Computed values

- body-centered tetragonal ZnO, nitrogen substituting for oxygen (N_O), (001)-oriented, in-plane biaxial strain of +3%, 1 of 16 sites doped: PBEsol calculated largest spacing between adjacent energy levels near the Fermi level 0.427 eV, calculated energy separation between the highest filled and lowest empty states 0.000 eV [experiment: undoped ZnO (adamantine, P63mc): band gap 3.3 eV (300 K)]
- ordered Ga0.2Al0.8As0.6Sb0.4 [Cm], silicon substituting for aluminum (Si_Al) (next to 3 As and 1 Sb), 1 out of 12: PBE+D3(BJ) calculated largest spacing between adjacent energy levels near the Fermi level 0.555 eV, calculated energy separation between the highest filled and lowest empty states 0.000 eV
- HgZn5S3Se3 [P3m1], copper substituting for zinc (Cu_Zn) (site 1 of 5), 1 out of 15: LDA calculated largest spacing between adjacent energy levels near the Fermi level 0.631 eV, calculated energy separation between the highest filled and lowest empty states 0.000 eV
- SnSSe [P3m1]: HSE06@PBE calculated largest spacing between adjacent energy levels near the Fermi level 0.999 eV, calculated energy separation between the highest filled and lowest empty states 0.999 eV [experiment: SnSSe (alloy, P-3m1): band gap 1.59 eV (nanostructure, diffuse reflectance)]
- GeSi2 [Cm], neutral Si-on-Ge antisite (site 3 of 4), 36-atom cell: HSE06@PBE calculated largest spacing between adjacent energy levels near the Fermi level 0.954 eV, calculated energy separation between the highest filled and lowest empty states 0.954 eV
- Ge3N4 [I-43d], oxygen substituting for nitrogen (O_N), 1 out of 16: PBEsol (remark: doubtful) calculated largest spacing between adjacent energy levels near the Fermi level 1.352 eV
- ZrSiC2 [R3m], aluminum substituting for silicon (Al_Si), 1 out of 7: PBE calculated largest spacing between adjacent energy levels near the Fermi level 1.132 eV, calculated energy separation between the highest filled and lowest empty states 0.000 eV
- Sn3S2Se4 [P3m1]: HSE06 calculated largest spacing between adjacent energy levels near the Fermi level 1.263 eV, calculated energy separation between the highest filled and lowest empty states 1.263 eV
- ZrSeS2, sheet: HSE06@PBE calculated largest spacing between adjacent energy levels near the Fermi level 1.899 eV, calculated energy separation between the highest filled and lowest empty states 1.899 eV
- half-Heusler TiCoSb [F-43m]: B3LYP calculated largest spacing between adjacent energy levels near the Fermi level 1.884 eV, calculated energy separation between the highest filled and lowest empty states 1.884 eV
- GeSb2Se4 [R3m], As substituting for Se (next to 6 Sb), 1 in 16: LDA calculated largest spacing between adjacent energy levels near the Fermi level 0.274 eV, calculated energy separation between the highest filled and lowest empty states 0.000 eV
- TiO2 [Pnma], neutral oxygen vacancy defect (Vac_O) (3-fold site), 24 atoms/cell: B3LYP calculated largest spacing between adjacent energy levels near the Fermi level 3.030 eV, calculated energy separation between the highest filled and lowest empty states 1.575 eV [experiment: undoped TiO2 (anatase, I41/amd): band gap 3.18 eV]
- MoSSe [P-6m2], neutral selenium-on-molybdenum antisite defect (Se_Mo) (next to 6 S), 24 atoms/cell: PBE calculated largest spacing between adjacent energy levels near the Fermi level 0.365 eV, calculated energy separation between the highest filled and lowest empty states 0.068 eV [experiment: MoSSe (P3m1): optical gap 1.68 eV (film, 1 layer, photoluminescence)]
- GeSb2S4 [R3m], neutral germanium-on-antimony antisite defect (Ge_Sb) (site 2 of 2), 28 atoms/cell: rev-vdW-DF2 calculated largest spacing between adjacent energy levels near the Fermi level 0.298 eV, calculated energy separation between the highest filled and lowest empty states 0.000 eV
- ordered W0.75Mo0.25O3 [P4], neutral tungsten vacancy defect (Vac_W) (site 2 of 3), 32 atoms/cell: r2SCAN calculated largest spacing between adjacent energy levels near the Fermi level 0.400 eV, calculated energy separation between the highest filled and lowest empty states 0.400 eV
- rock-salt ScN [Fm-3m], neutral scandium vacancy defect (Vac_Sc), 32 atoms/cell: HSE03 (remark: doubtful: the moment doesn't fit the electron count, so bands are partly filled on this k-mesh) calculated largest spacing between adjacent energy levels near the Fermi level 1.099 eV, calculated energy separation between the highest filled and lowest empty states 0.000 eV, net spin magnetisation per cell 0.750 μB, largest local spin magnetic moment μ_spin 0.088 μB [experiment: undoped ScN (Fm-3m): band gap 0.9 eV]
- Si2N2O [Cmc21], neutral N vacancy, 30-atom cell: HSE06@PBE calculated largest spacing between adjacent energy levels near the Fermi level 2.177 eV, calculated energy separation between the highest filled and lowest empty states 1.671 eV, net spin magnetisation per cell 1 μB, largest local spin magnetic moment μ_spin 0.177 μB
- GaAlO3 [R32]: HSEsol calculated largest spacing between adjacent energy levels near the Fermi level 5.917 eV, calculated energy separation between the highest filled and lowest empty states 5.917 eV [experiment: GaAlO3 (alloy, R-3c): band gap 6.45 eV (film, XPS energy-loss onset)]
- Mg2ZnO3 [P-3m1], sulfur substituting for oxygen (S_O) (next to 6 Mg), 1 out of 27: PBE calculated largest spacing between adjacent energy levels near the Fermi level 2.476 eV, calculated energy separation between the highest filled and lowest empty states 2.476 eV
- SiC [P3m1], B substituting for C (site 4 of 5), 1 in 20: PBE calculated largest spacing between adjacent energy levels near the Fermi level 1.435 eV, calculated energy separation between the highest filled and lowest empty states 0.000 eV [experiment: undoped SiC (6H, P63mc): band gap 3.03 eV (300 K)]
- ScInAlGaO6 [R3], neutral aluminum-on-gallium antisite defect (Al_Ga), 40 atoms/cell: RPBE calculated largest spacing between adjacent energy levels near the Fermi level 3.326 eV, calculated energy separation between the highest filled and lowest empty states 3.326 eV
- MgZn2O3 [Cm], neutral interstitial oxygen (O_i), 36 atoms/cell: HSE06@PBE calculated largest spacing between adjacent energy levels near the Fermi level 3.416 eV, calculated energy separation between the highest filled and lowest empty states 3.416 eV [experiment: MgZn2O3 (alloy, P63mc): band gap 3.99 eV (film, optical transmission)]
- RbLuOS [R3m]: PBE+D3(BJ) calculated largest spacing between adjacent energy levels near the Fermi level 1.985 eV, calculated energy separation between the highest filled and lowest empty states 1.985 eV
- LaYO3 [P-3m1]: r2SCAN calculated largest spacing between adjacent energy levels near the Fermi level 4.431 eV, calculated energy separation between the highest filled and lowest empty states 4.431 eV
- Y2H6P3F3 [P321]: HSE06@PBE calculated largest spacing between adjacent energy levels near the Fermi level 4.212 eV, calculated energy separation between the highest filled and lowest empty states 4.212 eV
- CdSnF6 [R-3], neutral Sn interstitial, 32-atom cell: PBE calculated largest spacing between adjacent energy levels near the Fermi level 1.834 eV, calculated energy separation between the highest filled and lowest empty states 1.834 eV
- Cd2HgTe3 [I-4m2], neutral tellurium vacancy defect (Vac_Te) (next to 2 Cd and 2 Hg), 30 atoms/cell: mBJ calculated largest spacing between adjacent energy levels near the Fermi level 1.401 eV, calculated energy separation between the highest filled and lowest empty states 1.401 eV
- ordered HfS0.5Se1.5 [P3m1], arsenic substituting for sulfur (As_S), 1 out of 4: r2SCAN+D3(BJ) calculated largest spacing between adjacent energy levels near the Fermi level 0.486 eV, calculated energy separation between the highest filled and lowest empty states 0.000 eV [experiment: undoped HfS0.5Se1.5 (alloy, P-3m1): band gap 1.35 eV (300 K, optical absorption edge)]
- In2GaP2As [P3m1]: HSEsol calculated largest spacing between adjacent energy levels near the Fermi level 0.924 eV, calculated energy separation between the highest filled and lowest empty states 0.924 eV
- ordered K0.5Na0.5LiTe [Pmma], neutral lithium vacancy defect (Vac_Li), 24 atoms/cell: PBE calculated largest spacing between adjacent energy levels near the Fermi level 2.034 eV, calculated energy separation between the highest filled and lowest empty states 0.000 eV
- ordered PbS0.5Se0.25Te0.25 [R3m], neutral selenium-on-tellurium antisite defect (Se_Te), 32 atoms/cell: optB88-vdW calculated largest spacing between adjacent energy levels near the Fermi level 0.507 eV, calculated energy separation between the highest filled and lowest empty states 0.507 eV
- ordered TiPtGe0.5Si0.5 [R3m], -0.8% biaxial strain in the (0001) plane ({111} of the parent cubic lattice): PBEsol calculated largest spacing between adjacent energy levels near the Fermi level 0.839 eV, calculated energy separation between the highest filled and lowest empty states 0.839 eV